First-principles data

Within DFT-HSE06, monoclinic ZnBe$_4$O$_5$ (#4) is found to have a calculated E$_g$ of 6.8 eV. Within DFT-r2SCAN, monoclinic NaSrRuTcO$_6$ (#4) is found to have an average volume per atom of 12 A^3/atom. orthorhombic Cs$_3$BiTe$_4$ (#36) was studied in DFT-PBE, where its net magnetization equals 0.0 μB/atom. orthorhombic RbAuUSe$_3$ (#63) was studied in r2SCAN+rVV10 (remark: the magnetic order is undecided), where its highest magnetic moment on any atom equals 2.04 μ_B, its magnetisation μ$_{0M}$ equals 0.14 T and its energy of the lowest non-ferromagnetic order relative to the ferromagnetic state equals 0.0 meV per magnetic atom. orthorhombic LaPdGa$_2$ (#63) was studied in DFT-r2SCAN, where its ΔE$_f$ equals -0.8 eV atom⁻¹. monoclinic Cu$_2$Ni$_2$MnF$_{10}$ (#14) was studied in r2SCAN+U, where its ΔE$_f$ equals -2.2 eV atom⁻¹. TlSe-type TlInS2 (I4/mcm) (gap: HSE06, wavelength: 589, thickness: 500) was studied in an independent-particle absorption spectrum with spin-orbit coupling (PBE, with HSE06's shift), where its calculated optical absorption edge minus bandgap (with SOC) equals 1.11 eV, its polarization anisotropy of the absorption onset with spin-orbit coupling equals 0.54 eV, its optical absorption coefficient at 589 nm including spin-orbit coupling equals 0.32 per μm, its solar cell efficiency limit η$_{max}$ at 500 nm absorber thickness including spin-orbit interaction equals 9.2 %, its index of refraction at λ = 589 nm with spin–orbit interaction equals 3.11 and its Δn (589 nm, with SOC) equals 0.078. Within DFT-r2SCAN, Rb2OsTaO6 (P63mc) is found to have a ΔE$_f$ of -2.1 eV atom⁻¹. Within DFT-r2SCAN, monoclinic LiLa$_2$RuO$_6$ (#14) is found to have an average volume per atom of 12 A^3/atom. Measurements on it find a volume of 12.20 Å³/atom (diffraction). orthorhombic La$_2$Se$_3$ (lanthanum sesquiselenide) (#62) was studied in DFT-HSE06, where its calculated minimum vertical gap between the valence and conduction bands equals 1.32 eV, its volumetric mass density equals 6.08 g cm⁻³ and its decomposition energy ΔE$_d$ (compound minus competing phases) equals -96 meV/atom. Measurements on La2Se3 (I-43d) find a band gap of 2.3 eV and a density of 6.32 g/cm³. cubic Y$_3$Al$_3$Cr$_2$O$_{12}$ (#230) was studied in r2SCAN+U, where its rigidity modulus equals 99.6 GPa and its E equals 253 GPa. Within r2SCAN+rVV10, tetragonal MnNiBe$_2$ (#123) is found to have a highest magnetic moment on any atom of 3.20 μ_B, a magnetisation μ$_{0M}$ of 0.00 T, a spin polarization ratio at the Fermi energy (absolute value) of 0.0 % and an energy of the lowest non-ferromagnetic order relative to the ferromagnetic state of -30.7 meV per magnetic atom.